NbTaC (space group No. 156), -1.5% biaxial strain parallel to (11-20); DFT-PBE; volume 14 Å³ per atom
cobalt ditelluride, sheet; PET-OMat-S (machine-learned potential); lowest optical phonon at the zone centre (negative if imaginary) 113.5 cm⁻¹
Al2CuPd (space group No. 164); PET-OMAD-S (machine-learned potential); lowest optical phonon at the zone centre (negative if imaginary) 140.8 cm⁻¹
Zn2MgO3 (space group No. 156), -4.5% biaxial strain parallel to (10-10); MACE-MPA-0+D3(BJ) (machine-learned potential); volume 12 Å³ per atom
alumina (space group No. 62); DFT-PBE; calculated smallest direct gap 4.320 eV; vs observed: Al2O3 (hR10, R-3c): band gap = 8.7 eV (ceramic, >99% purity)
C5Si9 (space group No. 160); PET-OMAD-S (machine-learned potential); volume 12 Å³ per atom
ScLiSTe (space group No. 25), -3% biaxial (001) strain at constant perpendicular cell length; r²SCAN0 (remark: doubtful: the step to a band edge, which was taken from another method's bands, may not hold here); calculated band gap 1.4 eV
FeCr3Zn2O8 (space group No. 12); DFT-r2SCAN; largest spin moment on one atom 4.130 μB
In4Cu7Pd (space group No. 164); DFT-PBEsol; density of states within about 0.4 eV of the Fermi level 0.230 states/eV per atom
beta-tin nitride; revPBE; calculated band gap 0.0 eV; vs observed: Sn3N4 (γ, spinel, Fd-3m): band gap = 1.55 eV
Ge2InSbTe5 (space group P3m1), -3% uniaxial strain along [1-100]; rev-vdW-DF2 (remark: doubtful); density of states within about 0.2 eV of the Fermi level 0.270 states/eV per atom
YFe8Al4 (space group I4/mmm); DFT-PBE; formation energy -0.2 eV per atom
ordered PbSe0.6Te0.4 (space group No. 12), +0.5% biaxial strain parallel to (001); GFN1-xTB (tight binding); volume 28 Å³ per atom
Cd2Rh (space group No. 123), -0.8% biaxial strain parallel to (001); DFT-PBEsol; calculated band gap 0.0 eV
CoRuSi2 (space group No. 123); DFT-PBEsol; lattice constant a 2.875 Å; lattice constant c 5.525 Å; density 7.858 g/cm³; mean distance to the nearest neighbour 2.434 Å; shortest distance from Ru to its first shell of neighbours 2.510 Å; longest distance from Ru to its first shell of neighbours 2.875 Å
hafnium trisulfide (space group No. 11), -3% [001] uniaxial strain; CHGNet 0.3.0+D3(BJ) (machine-learned potential); volume 19 Å³ per atom
Ti2CoMgO6 (space group No. 146), +3.6% [1-100] uniaxial strain, lateral dimensions fixed; DFT-PBE; largest spin moment on one atom 2.499 μB; uniaxial stress, positive in tension 10.03 GPa
InSbSe3, sheet; DFT-r2SCAN (remark: doubtful); ionization energy 6.1 eV
BiTaK2O6 (space group No. 6), constrained to the K2TaNbO6 lattice; revTPSS; density of states within about 0.2 eV of the Fermi level 0.079 states/eV per atom
Zn7HgS6Se2 (space group No. 8); DFT (LDA); formation energy -0.8 eV per atom
potassium phosphide (space group No. 194); DFT-PBE; lattice constant a 5.716 Å; lattice constant c 10.11 Å; density 1.722 g/cm³; mean distance to the nearest neighbour 3.310 Å; shortest distance from P to its first shell of neighbours 3.300 Å; longest distance from P to its first shell of neighbours 3.727 Å; vs observed: a = 5.691, c = 10.05 Å (powder, X-ray diffraction)
ordered In0.5Ga0.5N (space group No. 156); WC; calculated band gap 0.2 eV; vs observed: In0.5Ga0.5N (alloy, wurtzite, P63mc): band gap = 1.75 eV (film, 295 K, optical absorption)
VNbO5 (space group No. 8); DFT-PBEsol; shortest distance from Nb to its first shell of neighbours 1.784 Å
SnGe2Si3N8 (space group No. 6), +3.6% biaxial strain parallel to (001); PBE0@PBE; calculated band gap 4.2 eV
ordered Sn0.875Si0.125 (space group No. 156), +1.5% biaxial strain parallel to (10-10); DFT-PBEsol; volume 34 Å³ per atom
Zr2FeBiTe2 (space group P-4m2), -1.5% biaxial strain in the (001) plane; MACE-MPA-0 (machine-learned potential); energy relative to the unstrained cell 4.522 meV/atom; mean in-plane stress, positive in tension -2.170 GPa
GeFe2O4 (space group Fd-3m), +2.4% biaxial strain in the (110) plane, other dimensions held; DFT-PBEsol; mean distance to the nearest neighbour 1.900 Å; shortest distance from Ge to its first shell of neighbours 1.809 Å; longest distance from Ge to its first shell of neighbours 1.810 Å
Pd2Cu2InSnBi2 (space group P3m1), +2.25% shear strain between [1-100] and [0001]; DFT-PBEsol; density of states within about 0.2 eV of the Fermi level 0.353 states/eV per atom; energy relative to the unstrained cell 1.607 meV/atom; shear stress 1.127 GPa
Mn6ZnGeC2 (space group P4/mmm), +0.5% uniaxial strain along [001]; SevenNet-l3i5 (machine-learned potential); energy relative to the unstrained cell 0.208 meV/atom; uniaxial stress, positive in tension 1.154 GPa
SnCsIBr2 perovskite (space group No. 123), +2% [110] uniaxial strain, lateral dimensions fixed; DFT-PBEsol (remark: doubtful: the gap is so narrow that the bands may be inverted); electron effective mass 0.05 electron masses
HgCdSeTe (space group Pmm2); DFT-HSE06; calculated smallest direct gap 0.492 eV
PZT 50/50 (space group No. 99), +2.4% biaxial strain parallel to (110); DFT-PBEsol; strain normal to the (110) plane -1.585 %